DFT results

1. trigonal SnBi4Te7 (space group No. 164), substitutional Pb impurity at the Bi site (site 2 of 2), 8.33% Pb: rev-vdW-DF2 a 4.427 Å, c-axis length 24.08 Å, average distance from the impurity site to the 6 nearest atoms 3.229 Å, ΔV/V (per-atom volumes) -0.716 %
2. alpha-WP2(100) surface, 11.1 Å film: DFT-PBEsol surface energy per unit area 1.79 J/m²
3. cubic diamond (C), (110) surface, 5.0 Å film, hydrogen-capped: HSE06@PBE theoretical band gap 3.19 eV; vs observed: bulk C (diamond, Fd-3m): band gap 5.5 eV
4. Rh(111) surface, 6.6 Å film: DFT-PBEsol average nearest-neighbour interatomic distance 2.630 Å, slab thickness d between the centres of the outermost atoms 4.258 Å, minimum distance between any two atoms 2.630 Å
5. orthorhombic VWN2(100) surface (space group No. 44), 7.0 Å film: DFT-PBEsol surface energy per unit area 2.98 J/m²
6. CaBr2, neutral vacancy on the Br sublattice in a sheet, 36-atom cell: DFT (r2SCAN) total spin moment per cell 1 μB, largest local spin magnetic moment μ_spin 0.051 μB
7. trigonal InGaPAs(11-20) surface (space group No. 156), 6.1 Å film: DFT (r2SCAN) IP 5.51 eV
8. rhombohedral Ga2Al2SbAs3 (space group No. 160): DFT-PBE (remark: doubtful: the cell and its end members may not have kept one structure) mixing energy relative to GaAlSb2 and GaAlAs2 in the R3m structure 19.31 meV/atom
9. NaAgCo2O4 (space group C2/m): PET-MAD-S 1.6 (machine-learned potential) wavenumber of the lowest-lying optical phonon at the Brillouin zone centre (negative if imaginary) 57.72 cm-1
10. rhombohedral Li2BiNbO6(11-20) surface (space group No. 148), 7.9 Å film: BLYP (remark: doubtful: it includes the strain energy of another functional's geometry) surface energy per unit area 0.82 J/m²
11. tetragonal Pb2HfTiO6 (space group No. 123): DFT (LDA) (remark: doubtful: it includes the strain energy of another functional's geometry) E_form -2.68 eV atom⁻¹
12. orthorhombic Al2InN3 (space group No. 36), neutral Al antisite on the In site, 48-atom cell: hybrid DFT (HSE06) theoretical largest gap near EF 3.393 eV, theoretical electronic gap between occupied and empty levels 3.393 eV
13. Cr2ICl2Br3, nanosheet: DFT (LDA) (remark: doubtful) IP 6.19 eV
14. orthorhombic ScBiO2Te (space group No. 42), neutral Bi antisite on the Te site, under -2% of biaxial strain in the (110) plane (on the ordered crystal's own axes), 25-atom cell: rSCAN theoretical largest gap near EF 0.669 eV, theoretical electronic gap between occupied and empty levels 0.000 eV
15. monoclinic Ag2Al3(001) surface (space group No. 12), 5.0 Å film: RPBE (remark: doubtful: it includes the strain energy of another functional's geometry) surface energy per unit area 0.85 J/m²
16. anti-rutile Ti2N(001) surface, 6.0 Å film: DFT-PBE WF 2.88 eV
17. NbReSi (space group P-62m), (10-10) surface, 11.9 Å film: AM05 (remark: doubtful: it includes the strain energy of another functional's geometry) surface energy per unit area 3.00 J/m²
18. Cs2LiAgCl4 (space group P4mm): DFT-PBEsol static dielectric constant ε0 8.2
19. trigonal ZrTi2N3 (space group No. 164), neutral vacancy on the Zr sublattice, 24-atom cell, from the pure elements: DFT-PBEsol (remark: doubtful: it includes the strain energy of another functional's geometry) E_form 3.45 eV
20. trigonal In2AlSb2As(11-20) surface (space group No. 156), 6.6 Å film: r²SCAN+rVV10 IP 5.06 eV
21. orthorhombic InGa2P3(010) surface (space group No. 44), 17.7 Å film: optB88-vdW theoretical band gap 0.88 eV
22. trigonal SrGaGeH (space group No. 156): SevenNet-0+D3(BJ) (machine-learned potential) volume 18.7 Å³ per atom
23. trigonal VWSi2C4 (space group No. 156), neutral vacancy on the C sublattice (next to 3 Si and 1 V), 32-atom cell, from the pure elements: PET-OMat-S (machine-learned potential) E_form 1.67 eV
24. Mg2SnS3 (space group Immm), (010) surface, 8.2 Å film: DFT-PBEsol electron affinity (EA) 3.36 eV
25. monoclinic GeSi2O6 (space group No. 5), neutral vacancy on the Si sublattice, 36-atom cell, from the pure elements: MACE-MPA-0 (machine-learned potential) E_form 15.49 eV
26. monoclinic Ti3Cr3S(010) surface (space group No. 8), 3.8 Å film: DFT (LDA) (remark: doubtful) average nearest-neighbour interatomic distance 2.220 Å, slab thickness d between the centres of the outermost atoms 2.631 Å, minimum distance between any two atoms 2.108 Å
27. HfO2 (space group P42/nmc), (100) surface, 3.6 Å film: PW91 (remark: doubtful: it includes the strain energy of another functional's geometry) surface energy per unit area 0.98 J/m²
28. monoclinic Ge2Si7C3 (space group No. 8), neutral vacancy on the C sublattice (site 2 of 3), 36-atom cell, from the pure elements: DFT-PBE E_form 0.33 eV
29. LuGa3O6 (space group Cm): DFT-PBE a 12.83 Å, unit-cell parameter b 3.207 Å, c-axis length 6.027 Å, mass per unit volume 6.594 g/cm³, average nearest-neighbour interatomic distance 1.910 Å, β (conventional cell) 102.8 °
30. thortveitite-type Cd2V2O7: DFT-PBE (remark: doubtful) β (conventional cell) 103.8 °
31. hexagonal Sr2AgAuBi2(11-20) surface (space group No. 187), 4.9 Å film: PBE+D4 (remark: doubtful: it includes the strain energy of another functional's geometry) surface energy per unit area 0.68 J/m²
32. tetragonal Fe3Co2Ni (space group No. 123): MEAM (force field) elastic tensor component C44 140.0 GPa